First-principles data

PET-MAD-S 1.6 (machine-learned potential) predicts that Mn (P4132) has a V/N of 11 Å³ per atom. Experiment gives Mn (I-43m) a volume of 12.20 Å³/atom (diffraction). PET-OMat-S (machine-learned potential) gives In2SbAs (I-42d) a V/N of 33 Å³ per atom. rev-vdW-DF2 predicts that hexagonal GeSb4Te7 (P-3m1) (-2% biaxial strain in the (0001) plane) has a V/N of 31 Å³ per atom. RPBE gives rock-salt NiO (remark: not the ground state; doubtful) a V/N of 10 Å³ per atom. In experiments on it, the volume is 9.12 Å³/atom (diffraction). MACE-MPA-0 (machine-learned potential) predicts that SnCuCo (P6_3/mmc, No. 194) has a V/N of 14 Å³ per atom. MEAM (force field) predicts that Ni3Co3FeMn (P-4m2, No. 115) (at 12 GPa) has a V/N of 11 Å³ per atom. GGA-PBE gives Ba2BiTaO6 (P4/mmm) (at 12 GPa) a V/N of 15 Å³ per atom. PET-OMAD-S (machine-learned potential) predicts that HfZrN2 (P4/mmm) (+2% biaxial strain in the (100) plane) has a V/N of 12 Å³ per atom. MACE-MPA-0 (machine-learned potential) predicts that HgCd2MgS4 (P1, No. 1) has a V/N of 26 Å³ per atom. GGA-PBEsol predicts that CsCl-type RbCl (+2.4% biaxial strain in the (110) plane) has a V/N of 30 Å³ per atom. Measurements on unstrained RbCl (Fm-3m) find a volume of 35.63 Å³/atom (diffraction). GFN1-xTB (tight binding) gives Pt (Fm-3m) a V/N of 17 Å³ per atom. In experiments on it, the volume is 15.08 Å³/atom (diffraction). MACE-MPA-0 (machine-learned potential) gives AuAgHg2 (Pmm2) a V/N of 20 Å³ per atom.